Calculated properties

cubic cesium lead bromide in Pm-3m, 3 GPa; MACE-MPA-0 (machine-learned potential); mean atomic volume: 39 Å^3/atom; vs experimental value: CsPbBr3 (Pm-3m) at ambient pressure: volume 40.45 Å³/atom (diffraction)
trigonal HfRu2N3 in P-3m1; r2SCAN; mean atomic volume: 10 Å^3/atom